First-principles data

We ran HSE12 on Ba2HFCl2 [P-4m2] (on the lattice of Sr2HFCl2) and found that its theoretical band gap is 5.1 eV. We ran B1WC on ordered ZnSnS1.5Se0.5 [No. 8] and found that its theoretical band gap is 1.6 eV. We ran optB88-vdW on rutile GeO2 [P42/mnm] and found that its theoretical band gap is 1.3 eV. Experimentally, it has a band gap of 4.68 eV (rutile). When BaSrAlGe [No. 38] is calculated with HSE06, the theoretical band gap is 0.0 eV. When Mg4CdZnO6 [No. 164] is calculated with LDA, the theoretical band gap is 2.2 eV. When TiTaW4 [No. 65] is calculated with HSE06, the theoretical band gap is 0.0 eV. When Ba2ZnGe [No. 225] (keeping the Ba2ZnSn lattice) is calculated with PBEsol, the theoretical band gap is 0.0 eV. We ran r2SCAN+SOC on CaVPt2Sn [No. 119] and found that its theoretical band gap is 0.0 eV. We ran MS2 on Ag2TiF6 [No. 162] and found that its theoretical band gap is 2.6 eV. We ran HSE06 on Sn3O4 [No. 14] (+2.4% equibiaxial strain in (100)) and found that its theoretical band gap is 2.6 eV. As measured, Sn3O4 (P21/c) has a band gap of 2.46 eV (powder, nanostructure, UV-vis diffuse reflectance). When NbRu2 [No. 139] (keeping the MoRu2 lattice) is calculated with HSE06, the theoretical band gap is 0.0 eV. When Cu3O [No. 162] (at 12 gigapascals) is calculated with r2SCAN-L, the theoretical band gap is 0.0 eV. We ran HSE06 on LaLuZrGa2 [No. 119] (at 4 gigapascals) and found that its theoretical band gap is 0.0 eV. When LiTlCl2 [No. 63] is calculated with SOGGA, the theoretical band gap is 3.2 eV. We ran PBEsol on InAl2N3 [No. 164] (at 12 gigapascals) and found that its theoretical band gap is 2.8 eV. When Ba2LaRuO6 [No. 2] (at 8 gigapascals) is calculated with HSE06 (remark: not the ground state), the theoretical band gap is 2.1 eV. We ran OFR2 on ScGaSe2O6F2 [No. 6] (keeping the LuScSe2O6F2 lattice) and found that its theoretical band gap is 2.3 eV. When RuCuAl6 [Cmmm] is calculated with HSE06, the theoretical band gap is 0.0 eV. When ordered In0.75Ga0.25Se [No. 160] is calculated with evGW0@r2SCAN, the theoretical band gap is 1.3 eV. When MgHfRuRh [No. 216] is calculated with LDA, the theoretical band gap is 0.0 eV. We ran PBEsol+D3 on InGaZnO4 [No. 160] and found that its theoretical band gap is 1.2 eV. In experiments on InGaZnO4 (R-3m), the band gap is 3.5 eV (single crystal). We ran vdW-DF-cx on HOF [No. 19] (at 4 gigapascals) and found that its theoretical band gap is 3.0 eV. We ran HSE06 on CdSnPAs [No. 24] and found that its theoretical band gap is 0.7 eV. We ran r2SCAN+rVV10 on Sr3Ti2SnO9 [No. 164] (-3.6% strain along [11-20], no Poisson relaxation) and found that its theoretical band gap is 3.0 eV. When Ge3Se4O2 [No. 1] (+2.4% equibiaxial strain in (010)) is calculated with MGGAC, the theoretical band gap is 2.1 eV. We ran PBEsol on RbNiBiF6 [No. 143] and found that its theoretical band gap is 1.6 eV. When ordered In0.5Ga0.5As0.25P0.75 [No. 160] is calculated with HSE06, the theoretical band gap is 0.7 eV. We ran PBEsol on H4SnNCl3 [No. 146] and found that its theoretical band gap is 1.8 eV. When Ta2Fe3Ni [R-3m] is calculated with LDA, the theoretical band gap is 0.0 eV. We ran DD-RSH-CAM on rhombohedral InSe ([1-100] axis strained uniaxially by -3%) and found that its theoretical band gap is 1.7 eV. As measured, unstrained InSe (rhombohedral, R3m) has a band gap of 1.32 eV (indirect). We ran r2SCAN on BaGeAs [No. 187] and found that its theoretical band gap is 0.0 eV. When ordered ZnS0.4Te0.6 [No. 160] is calculated with BEEF-vdW, the theoretical band gap is 0.4 eV.